Calculated properties

compound, space group, system, theory, remark, mean atomic volume [A^3/atom], observed
ScTaO4, C2/c, -, PET-OMat-S (machine-learned potential), -, 11, -
hexagonal ordered In₀.₅Ga₀.₅Se, #187, (0001) in-plane biaxial strain of +1.6%, PET-OMAD-S+D3(BJ) (machine-learned potential), -, 26, -
face-centered cubic molybdenum, -, -, CHGNet 0.3.0 (machine-learned potential), -, 16, Mo (Im-3m): volume = 15.59 Å³/atom (diffraction)
hcp Ru, P63/mmc, +0.75% biaxial strain in the (10-10) plane, EAM (force field), -, 14, unstrained Ru (P63/mmc): volume = 13.55 Å³/atom (diffraction)
tetragonal SrPbTi₂O₆, #123, (001) in-plane biaxial strain of +1.2%, PET-OMAD-S (machine-learned potential), -, 12, -
tetragonal AgCu₂AuSn₂, #107, (100) in-plane biaxial strain of -1%, GGA-PBE, -, 19, -
tetragonal HfV₂H₄, #88, (001) in-plane biaxial strain of -1.5%, PET-OMat-S (machine-learned potential), -, 8, -
hexagonal manganese monosulfide (MnS), #194, 20 GPa, MACE-MPA-0 (machine-learned potential), doubtful: it relaxed to a cell whose proportions differ from the given one's by over 8%, 12, MnS (F-43m) at ambient pressure: volume = 21.95 Å³/atom (diffraction)